Calculated properties

formula & symmetry & system & method & remark & result & experimental value \\
\hline
rock-salt NaF & Fm-3m & (100) surface & r²SCAN+rVV10 & - & depth of the valence band maximum below the vacuum level in semilocal DFT 7.26 eV; electron affinity Eea calculated with a semilocal XC functional -0.03 eV & - \\
cochromite (CoCr2O4) & - & (310) surface plane & r²SCAN+rVV10 & from the mean of two faces 0.7 eV apart & depth of the valence band maximum below the vacuum level in semilocal DFT 4.85 eV; electron affinity Eea calculated with a semilocal XC functional 3.21 eV & - \\
chalcopyrite CuAlTe2 & - & (110) surface plane, atoms: as cut & r²SCAN+rVV10 & - & depth of the valence band maximum below the vacuum level in semilocal DFT 4.82 eV; electron affinity Eea calculated with a semilocal XC functional 3.15 eV & - \\
Rb2ZnGeTe4 & I-42m, no. 121 & (100) surface plane & r²SCAN+rVV10 & - & depth of the valence band maximum below the vacuum level in semilocal DFT 5.27 eV; electron affinity Eea calculated with a semilocal XC functional 4.59 eV & - \\
GdBiSe3 & Pnma, no. 62 & (101) surface plane, against: GaAs & r²SCAN+rVV10 & - & depth of the valence band maximum below the vacuum level in semilocal DFT 5.95 eV; electron affinity Eea calculated with a semilocal XC functional 4.33 eV & - \\
CsBiCdTe3 & Cmcm & (100) surface & r²SCAN+rVV10 & a learned potential puts a cut that couldn't be used 0.05 J/m² lower & depth of the valence band maximum below the vacuum level in semilocal DFT 5.01 eV; electron affinity Eea calculated with a semilocal XC functional 3.98 eV & - \\
CdBeS2 & I-42d, no. 122 & (110) surface plane & r²SCAN+rVV10 & - & depth of the valence band maximum below the vacuum level in semilocal DFT 6.38 eV; electron affinity Eea calculated with a semilocal XC functional 3.31 eV & - \\
Cs2Zr(BO3)2 & R-3m, no. 166 & (11-20) surface plane & r²SCAN+rVV10 & - & depth of the valence band maximum below the vacuum level in semilocal DFT 5.45 eV; electron affinity Eea calculated with a semilocal XC functional 1.46 eV & - \\
InGeSe & R-3m, no. 166 & (11-20) surface plane, against: water & r²SCAN+rVV10 & - & depth of the valence band maximum below the vacuum level in semilocal DFT 4.87 eV; electron affinity Eea calculated with a semilocal XC functional 4.47 eV & - \\
La2ZnO4 & Pnma, no. 62 & (210) surface plane & DFT (r2SCAN) & - & depth of the valence band maximum below the vacuum level in semilocal DFT 5.31 eV; electron affinity Eea calculated with a semilocal XC functional 2.02 eV & - \\
GeTe2 & Fdd2 & (110) surface, against: water & r²SCAN+rVV10 & from the mean of two unlike faces & depth of the valence band maximum below the vacuum level in semilocal DFT 5.31 eV; electron affinity Eea calculated with a semilocal XC functional 4.50 eV & - \\
TiSnO4 & Cmmm & (010) surface, atoms: as cut & r²SCAN+rVV10 & - & depth of the valence band maximum below the vacuum level in semilocal DFT 7.48 eV; electron affinity Eea calculated with a semilocal XC functional 5.25 eV & - \\
MgZn2As2 & P-3m1, no. 164 & (10-11) surface plane & r²SCAN+rVV10 & - & depth of the valence band maximum below the vacuum level in semilocal DFT 4.15 eV; electron affinity Eea calculated with a semilocal XC functional 3.59 eV & - \\
Cd2GeO4 & Pnma, no. 62 & (100) surface plane, atoms: as cut & r²SCAN+rVV10 & - & depth of the valence band maximum below the vacuum level in semilocal DFT 6.03 eV; electron affinity Eea calculated with a semilocal XC functional 4.14 eV & - \\
CaCrTeO6 & P312, no. 149 & (0001) surface plane & r²SCAN+rVV10 & - & depth of the valence band maximum below the vacuum level in semilocal DFT 4.43 eV; electron affinity Eea calculated with a semilocal XC functional 3.59 eV & - \\
Sn5(BF4)F9 & P21/c, no. 14 & (001) surface plane & r²SCAN+rVV10 & - & depth of the valence band maximum below the vacuum level in semilocal DFT 6.72 eV; electron affinity Eea calculated with a semilocal XC functional 2.52 eV & - \\
alpha-BaZr(PO4)2 & C2/m & (001) surface & r²SCAN+rVV10 & - & depth of the valence band maximum below the vacuum level in semilocal DFT 4.64 eV; electron affinity Eea calculated with a semilocal XC functional -0.36 eV & - \\
chalcopyrite CuAlS2 & I-42d, no. 122 & (110) surface plane, atoms: as cut & r²SCAN+rVV10 & - & depth of the valence band maximum below the vacuum level in semilocal DFT 4.95 eV; electron affinity Eea calculated with a semilocal XC functional 2.72 eV & - \\
ZnAlSbTe & Pmn21, no. 31 & (010) surface plane, against: TiO2 & r²SCAN+rVV10 & - & depth of the valence band maximum below the vacuum level in semilocal DFT 4.92 eV; electron affinity Eea calculated with a semilocal XC functional 3.15 eV & - \\
Ag2CdSiS4 & I-42m, no. 121 & (103) surface plane & r²SCAN+rVV10 & - & depth of the valence band maximum below the vacuum level in semilocal DFT 5.82 eV; electron affinity Eea calculated with a semilocal XC functional 4.41 eV & - \\
MgSbF5 & C2/c, no. 15 & (010) surface plane & r²SCAN+rVV10 & about 0.7 eV less on a face of like energy & depth of the valence band maximum below the vacuum level in semilocal DFT 8.03 eV; electron affinity Eea calculated with a semilocal XC functional 3.14 eV & - \\
CdGaSbS & Pca21, no. 29 & (010) surface plane & r²SCAN+rVV10 & - & depth of the valence band maximum below the vacuum level in semilocal DFT 5.03 eV; electron affinity Eea calculated with a semilocal XC functional 4.01 eV & - \\
Mg2ZnO3 & Immm, no. 71 & (130) surface plane & r²SCAN+rVV10 & - & depth of the valence band maximum below the vacuum level in semilocal DFT 5.10 eV; electron affinity Eea calculated with a semilocal XC functional 1.46 eV & - \\
LiUO2(BO3) & P21/c, no. 14 & (100) surface plane, atoms: as cut & r²SCAN+rVV10 & - & depth of the valence band maximum below the vacuum level in semilocal DFT 5.45 eV; electron affinity Eea calculated with a semilocal XC functional 3.08 eV & - \\
AgIn3Sb2Te2 & Fmm2, no. 42 & (010) surface plane, against: water & r²SCAN+rVV10 & - & depth of the valence band maximum below the vacuum level in semilocal DFT 4.78 eV; electron affinity Eea calculated with a semilocal XC functional 4.48 eV & - \\
Pb4(CO3)I6·H2O & P21/m, no. 11 & (012) surface plane & r²SCAN+rVV10 & - & depth of the valence band maximum below the vacuum level in semilocal DFT 5.67 eV; electron affinity Eea calculated with a semilocal XC functional 3.24 eV & - \\
beta-Sr2SiO4 & - & (001) surface plane, atoms: as cut & DFT (r2SCAN) & - & depth of the valence band maximum below the vacuum level in semilocal DFT 4.04 eV; electron affinity Eea calculated with a semilocal XC functional -1.36 eV & - \\
Ca3Mo2O7 & Cmc21 & (010) surface, against: InP & DFT (r2SCAN) & - & depth of the valence band maximum below the vacuum level in semilocal DFT 3.35 eV; electron affinity Eea calculated with a semilocal XC functional 2.90 eV; ΔEc relative to InP without a hybrid functional 1.44 eV; semilocal valence band offset (hole barrier) from InP -2.01 eV; minimum band offset relative to InP (semilocal DFT) -2.01 eV & - \\
ScAlCO & R-3m, no. 166 & (01-12) surface plane & r²SCAN+rVV10 & about 1.2 eV less on a face of like energy & depth of the valence band maximum below the vacuum level in semilocal DFT 3.36 eV; electron affinity Eea calculated with a semilocal XC functional 2.76 eV & - \\
cubic AlSb & - & (110) surface plane & r²SCAN+rVV10 & - & depth of the valence band maximum below the vacuum level in semilocal DFT 5.06 eV; electron affinity Eea calculated with a semilocal XC functional 3.62 eV & ionisation energy = 5.15 eV (single crystal, (110) face, photoelectric threshold), electron affinity = 3.6 eV ((110) face, photoelectric threshold minus the band gap) \\
Ca3(PO4)2 & R-3m, no. 166 & (0001) surface plane, atoms: as cut & DFT (r2SCAN) & - & depth of the valence band maximum below the vacuum level in semilocal DFT 3.58 eV; electron affinity Eea calculated with a semilocal XC functional -2.72 eV & - \\
CaLa2WO7 & P21/c, no. 14 & (100) surface plane & r²SCAN+rVV10 & - & depth of the valence band maximum below the vacuum level in semilocal DFT 4.56 eV; electron affinity Eea calculated with a semilocal XC functional 1.09 eV & - \\